Task: estimate the PBE result for tetragonal Sr₂CaTi₂O₇ [I4mm].
Answer: ΔH_f -3.11 eV per atom

Q: What does PBE give for monoclinic MgZn₃Cd₂O₆ [Cm] (-1% (100) biaxial strain)?
A: The volume is 13.6 Å^3/atom.

Task: estimate the PET-OMAD-S+D3(BJ) (machine-learned potential) result for ScInN2 [R-3m] (+1% biaxial strain in the (0001) plane, other dimensions held).
Answer: strain energy per atom 3.536 meV/atom and average of the two in-plane principal stresses (tension taken as positive) 4.753 GPa

Q: What does r2SCAN give for monoclinic Cs₂MnCo₂O₄ [Cc]?
A: The largest local spin magnetic moment μ_spin is 4.380 Bohr magnetons.

Q: What does optB88-vdW give for Li2Pt [P63/mmc]?
A: The volume is 13.7 Å^3/atom.
In the lab, Li2Pt (P6/mmm) shows a volume of 13.52 Å³/atom (diffraction).

Task: estimate the PBE+D3(BJ) result for 1T-HfSe₂ [P-3m1] (shear strain of +0.75% between the [11-20] and [0001] directions) (remark: without LO-TO splitting).
Answer: highest phonon wavenumber at q = 0 (without LO–TO splitting) 219 cm-1

Q: What does PBE give for tetragonal RhNi₂Cu₂ [I4/mmm] (remark: doubtful: it includes the strain energy of another functional's geometry)?
A: The ΔH_f is 0.10 eV per atom.

Task: estimate the PBEsol result for LuAlO3 [I4/mcm].
Answer: theoretical band gap E_g 3.94 eV

Q: What does r2SCAN give for trigonal PdTe₂ [P-3m1] (+1% (0001) biaxial strain)?
A: The theoretical band gap E_g is 0.00 eV.
Experimentally, unstrained PdTe2 (P-3m1) has a band gap of 0 eV (a metal, no gap).

Task: estimate the PBEsol result for LaYAl2O6 [P4/mmm].
Answer: unit cell dimension a 3.733 Å, c lattice constant 7.462 Å, ρ 6.032 g/cm^3 and average nearest-neighbor distance 2.010 Å

Task: estimate the PET-OMAD-S+D3(BJ) (machine-learned potential) result for rhombohedral Sc₂Ga₂AlN₅ [R3m].
Answer: second-order elastic constant C44 142.7 GPa, ν (Hill average) 0.223, polycrystalline longitudinal elastic wave velocity v_l 8.830 km/s, isotropic aggregate V_S 5.276 km/s and Debye temperature from elastic wave velocities 816.1 K

Task: estimate the PBE result for rock-salt AlN (+2% (111) biaxial strain).
Answer: strain energy per atom 13.98 meV/atom and average of the two in-plane principal stresses (tension taken as positive) 12.77 GPa

Q: What does rigid-ion Morse (force field) give for cubic BaSrTi₂O₆ [Fm-3m]?
A: The total energy with respect to the P4/mmm structure is 5.66 meV/atom.

Task: estimate the PBE result for tetragonal NbTa [P4/mmm] (lattice fixed to that of ZrTa).
Answer: average nearest-neighbor distance 2.920 Å and Nb-site bond length averaged over the 12 nearest neighbours 3.089 Å

Q: What does r2SCAN give for Ba3BPO3 [P63/mmc]?
A: The volume is 22.4 Å^3/atom.
When Ba3BPO3 (P63/mmc) is measured, the volume is 22.13 Å³/atom (diffraction).

Task: estimate the PBE result for monoclinic HfSiGe₂ [Pm].
Answer: D(E) averaged from about 0.2 eV below to about 0.2 eV above E_F 0.587 states/eV per atom and average v_F 4.126 10⁵ m/s

Task: estimate the r2SCAN result for CuIn2 [Fm-3m].
Answer: min. optical phonon freq. at Γ (imag. as negative) 122.5 cm-1

Task: estimate the PBE+D3 result for a sheet of SnSSe (+1.5% biaxial strain in its plane) (remark: doubtful).
Answer: ionisation energy 6.29 eV

Q: What does PBE give for rhombohedral Ni₄SnAs₁₀ [R3m]?
A: The unit cell dimension a is 7.510 Å and the c lattice constant is 18.88 Å.

Q: What does BKS (force field) give for α-quartz SiO₂ [P3₂21]?
A: The volume is 12.7 Å^3/atom.
Experimentally, it has a volume of 12.55 Å³/atom (diffraction).

Q: What does PBE give for trigonal Ce₂ZrO₆ [P-3m1] (+1.6% (0001) biaxial strain)?
A: The strain energy per atom is 4.416 meV/atom and the average of the two in-plane principal stresses (tension taken as positive) is 3.666 GPa.

Task: estimate the PW91 result for trigonal FePtNi [P3m1] (+2% (0001) biaxial strain).
Answer: magnetic moment 1.26 Bohr magnetons per atom

Task: estimate the LDA result for Bi4SSeTe4 [C2/m] (at 2 GPa).
Answer: volume 29.7 Å^3/atom

Q: What does PBEsol give for Cd3Zn5 [Pmm2] (at 6 GPa)?
A: The volume is 15.6 Å^3/atom.